mBJ gives ScLiH2F2 (R3m) (remark: doubtful) a hole conductivity effective mass (directional harmonic mean) of 2.748 m_e.

PBE predicts that orthorhombic Ni1 Si2 Ta2 V1 (No. 38) (P = 6 GPa) has a DOS within ~0.2 eV of EF of 0.666 states/eV per atom.

GLLB-SC predicts that orthorhombic F10 Ge3 Hf1 (No. 47) (remark: doubtful) has a hole conductivity effective mass (directional harmonic mean) of 2.249 m_e.

HSE06 gives rhombohedral Br3 Cl3 Cs2 Hf1 (No. 160) (P = 3 GPa) a theoretical band gap Eg of 4.33 eV.

r2SCAN gives c-HfO2 (P = 9 GPa) a lattice constant a of 4.983 angstrom, a ρ of 11.30 g cm⁻³, an average nearest-neighbor distance ⟨dNN⟩ of 2.158 angstrom and a shortest Hf–X distance (X any atom) of 2.158 angstrom. Experimentally, HfO2 (cubic, Fm-3m) at ambient pressure has a = 5.11 Å. Experimentally, HfO2 (fluorite, Fm-3m) at ambient pressure has a density of 10.3 g/cm³ (high-temperature phase).

SevenNet-0 (machine-learned potential) predicts that rock-salt HfN (No. 225) (uniaxially strained by -2% along [001]) has an energy difference ΔE with respect to the unstrained lattice of 6.227 meV per atom and an axial stress under uniaxial loading (tensile positive) of -8.958 GPa.

PBE gives monoclinic Co1 Ir1 Ni2 Si8 (No. 10) an average nearest-neighbor distance at the 8-coordinate Ir site of 2.441 angstrom.

HSEsol gives tetragonal Ba2 F2 Mn2 O1 Se2 (No. 139) (collinear AFM, moments changing sign from one (101) plane to the next) a theoretical band gap Eg of 2.47 eV.

PBEsol gives Ti2TaNbRu4 (P4/mmm) (-1% biaxial strain in the (001) plane) an ε⊥ (normal to the (001) plane) of 1.504 %.

PET-MAD-S 1.6 (machine-learned potential) gives rhombohedral Hg1 N2 Si1 (No. 166) (P = 2.5 GPa) an enthalpy with the I-42d phase taken as zero of 500.7 meV per atom.

HSE06 gives tetragonal N5 Sc4 Y1 (No. 87) (ε_biax = -1% in the (110) plane) a theoretical lowest direct bandgap of 1.513 eV.

PBEsol gives RuCo2NiSi8 (Pmmm) (+3.6% shear strain between [010] and [100]) a DOS within ~0.4 eV of EF of 0.341 states/eV per atom, an energy difference ΔE with respect to the unstrained lattice of 4.650 meV per atom and a stress in shear of 3.221 GPa.

PET-OMat-S (machine-learned potential) gives CrFeRh4Ge2 (R-3m) (remark: without LO-TO splitting) a highest optical phonon frequency at Γ of 233 cm^-1.

MACE-MPA-0 (machine-learned potential) gives monoclinic Cd1 Ge1 H2 O4 (No. 6) an atomic volume of 9.4 Å^3/atom.

MACE-MPA-0 (machine-learned potential) gives cubic O6 Sn1 Sr2 Zr1 (No. 225) a modulus of rigidity (Hill average) of 85.67 GPa, a polycrystalline Young's modulus (Hill) of 215.4 GPa, a C11 of 292.1 GPa, a C12 of 76.02 GPa, a C44 of 73.32 GPa and a Voigt-Reuss-Hill Poisson ratio ν_VRH of 0.257.

PBEsol predicts that bcc In (uniaxially strained by +2% along [111], zero transverse strain) has a DOS within ~0.2 eV of EF of 0.455 states/eV per atom, an average band velocity magnitude at EF of 15.08 10⁵ m/s, an energy difference ΔE with respect to the unstrained lattice of 1.890 meV per atom and an axial stress under uniaxial loading (tensile positive) of 0.968 GPa.

SCAN predicts that cubic Li1 Pd1 Zn2 (No. 225) (P = 5 GPa) has a DOS within ~0.2 eV of EF of 0.284 states/eV per atom and an average band velocity magnitude at EF of 11.28 10⁵ m/s.

LDA predicts that monoclinic Fe7 Ni1 (No. 12) (ε_biax = -1% in the (001) plane) has a lattice constant a of 9.020 angstrom, a length of lattice vector b of 7.720 angstrom, a unit-cell edge length c of 2.388 angstrom, a ρ of 9.104 g cm⁻³, an average nearest-neighbor distance ⟨dNN⟩ of 2.356 angstrom and a shortest Ni–X distance (X in the first shell) of 2.380 angstrom.

PBEsol gives monoclinic Hg1 In2 Mg2 Pb1 (No. 6) (ε_biax = -2% in the (010) plane) (remark: doubtful) an energy difference ΔE with respect to the unstrained lattice of 4.693 meV per atom.

PBE+D3(BJ) predicts that orthorhombic Al1 Ga1 In1 P3 (No. 44) (ε_biax = +3% in the (001) plane) has a hole conductivity effective mass (directional harmonic mean) of 0.244 m_e.

r2SCAN gives monoclinic Bi2 Ge2 Se5 (No. 8) a ρ of 6.275 g cm⁻³, an average nearest-neighbor distance ⟨dNN⟩ of 2.649 angstrom, a lattice constant a of 12.95 angstrom, a length of lattice vector b of 5.792 angstrom, a unit-cell edge length c of 9.103 angstrom and a conventional unit cell angle β of 132.0 °.

HSE06 predicts that orthorhombic ordered Sn0.125Si0.875 (No. 25) (in the GeSi7 lattice) has a theoretical band gap Eg of 0.72 eV.

PBEsol gives monoclinic Al3 As3 Ga1 In2 P3 (No. 8) an atomic volume of 23.2 Å^3/atom.

PBE gives VSn2 (P6422) (+3.6% uniaxial strain along [0001], other dimensions held) a magnetic moment per atom of 0.27 μB per atom.

PBE gives zinc-blende ZnSe (No. 216) (remark: without LO-TO splitting) a highest optical phonon frequency at Γ of 197 cm^-1. Measurements on ZnSe (F-43m) find a highest zone-centre phonon of 207 cm⁻¹ (zincblende, Raman scattering).

PBEsol gives tetragonal Ga2 La1 Mn1 (No. 123) (ε_biax = +2.4% in the (001) plane) an atomic volume of 19.5 Å^3/atom.

BLYP gives cubic perovskite YAlO3 a theoretical band gap Eg of 2.97 eV.

PET-OMat-S (machine-learned potential) predicts that rock-salt TaC (No. 225) has an atomic volume of 11.2 Å^3/atom. When TaC (Fm-3m) is measured, the volume is 11.04 Å³/atom (diffraction).

r2SCAN gives orthorhombic Ta1 W1 (No. 67) (ε_biax = -0.5% in the (100) plane) a DOS within ~0.2 eV of EF of 0.675 states/eV per atom, an average band velocity magnitude at EF of 6.069 10⁵ m/s, an energy difference ΔE with respect to the unstrained lattice of 0.901 meV per atom and an average in-plane normal stress (+ tensile, − compressive) of -1.976 GPa.

r2SCAN predicts that epsilon-FeSi (P213) (+2% biaxial strain in the (111) plane) has an atomic volume of 11.0 Å^3/atom.

GW (G0W0 from PBE) predicts that monoclinic Au1 Cs2 Cu1 O2 (No. 12) has a theoretical band gap Eg of 1.85 eV.

EAM (force field) gives tetragonal Al2 Cu1 (No. 139) (uniaxially strained by +1% along [100]) an atomic volume of 13.5 Å^3/atom. Experiment gives unstrained Al2 Cu1 (I4/mcm) a volume of 14.96 Å³/atom (diffraction).